| Crystal | Symmetry | Case | observed | Theory | Calculated band gap [eV] |
|---|---|---|---|---|---|
| SrZnO$_{2}$ (strontium zinc oxide) | Cmcm, orthorhombic | - | SrZnO2 (Pnma): band gap 3.95 eV (nanostructure, optical absorption edge) | BEEF-vdW | 2.1 |
| Pd7Cd | Fm-3m | -1.2% uniaxial strain along [110] | - | GGA-PBEsol | 0.0 |
| As$_{2}$BiLa$_{6}$P$_{2}$Sb | C2/m, monoclinic | - | - | HSE | 0.0 |
| Br$_{2}$CdFTl | P2$_{1}$/m, monoclinic | +1% biaxial strain in the (001) plane, other dimensions held | - | HSE | 4.2 |
| Pb$_{2}$CaMoO$_{6}$ (lead calcium molybdenum oxide) | C2/m, monoclinic | - | - | HISS | 2.7 |
| Cd$_{2}$AlBiO$_{6}$ (cadmium aluminum bismuth oxide) | R3, rhombohedral | - | - | r²SCAN | 0.9 |
| S$_{3}$SeSr$_{6}$Te$_{2}$ | C2, monoclinic | - | - | PBE0-1/3 | 3.9 |
| HfPt$_{3}$S$_{8}$ (hafnium platinum sulfide) | P$\bar{3}$m1, trigonal | +3% biaxial strain in the (0001) plane, other dimensions held | - | GGA-PBEsol | 0.4 |